Simulation summary

Crystal, Space group, Case, Functional, Remark, Result, observed
ordered MoGe0.4Si0.6, "P4/mmm, no. 123", -, PET-OMAD-S (machine-learned potential), -, formation enthalpy -0.12 eV/atom, -
Cs3RbN6Br2, P4, -, r2SCAN meta-GGA, -, average volume per atom 27.0 Å³/atom, -
intermetallic Co3Pt3Ni2, "Fmmm, no. 69", -, PET-OMat-S (machine-learned potential), doubtful: the cell and its end members may not have kept one structure, mixing energy relative to Co3Ni and Pt3Ni in the Pm-3m structure -33.73 meV per atom, -
beta-AuSe, C2/m, "+1.5% uniaxial strain along [001], other dimensions held", r²SCAN+D3(BJ), without LO-TO splitting, highest phonon wavenumber at q = 0 (without LO–TO splitting) 228 cm-1, -
intermetallic AgPt, "P4/nmm, no. 129", -, PET-OMAD-S (machine-learned potential), -, Voigt–Reuss–Hill shear modulus 58.83 GPa; Hill-averaged Young's modulus 158.2 GPa; C11 304.4 GPa; C12 89.26 GPa; C13 133.8 GPa; C33 210.3 GPa, -
ordered BaHf0.5Ti0.5RhP2, "C222, no. 21", -, AM05, -, DOS near EF (about ±0.2 eV) 0.421 states/eV per atom, -
Pd3Pt3Ag2, P2/m, -, HSEsol, -, DOS near EF (about ±0.4 eV) 0.690 states/eV per atom; ω_max(Γ) of the simulation cell 228.6 cm-1; mixing energy relative to Pt3Ag and Pd3Ag in the R-3m structure -16.47 meV per atom, -
GaAl3N2P2, P3m1, -, MS0, -, formation enthalpy -0.61 eV/atom, -
cadmium bismuth phosphide CdBiP, "C2, no. 5", -, r2SCAN meta-GGA, -, mean Bi-site bond distance (CN = 4) 2.927 angstrom, -
In2SSnTe2, "P3m1, no. 156", -, SG4, -, formation enthalpy -0.29 eV/atom, -
scandium tin nitride Sc6Sn2N, "P-3m1, no. 164", -, r2SCAN meta-GGA, -, bulk resistivity at room temperature 84.8 μΩ·cm, -
gadolinium orthogallate, "R-3c, no. 167", -, MACE-MPA-0 (machine-learned potential), -, lowest zone-center optical phonon frequency (negative if imaginary) -55.44 cm-1, -
intermetallic La4RuAu, "Cmmm, no. 65", -, HSE06 hybrid DFT, doubtful: it includes the strain energy of another functional's geometry, formation enthalpy -0.37 eV/atom, -
intermetallic Fe3Zn, "Cmmm, no. 65", -, r2SCAN meta-GGA, -, DOS near EF (about ±0.4 eV) 0.727 states/eV per atom; spin polarization near EF -58.77 %; max. atomic spin moment ms 2.663 Bohr magnetons, -
potassium niobate, "Amm2, no. 38", -, PET-MAD-S 1.6 (machine-learned potential), -, average volume per atom 13.1 Å³/atom, volume = 12.94 Å³/atom (diffraction)
intermetallic AgCd, "P4/mmm, no. 123", -, GGA-PBEsol, -, average volume per atom 18.1 Å³/atom, AgCd (Pm-3m): volume = 18.46 Å³/atom (diffraction)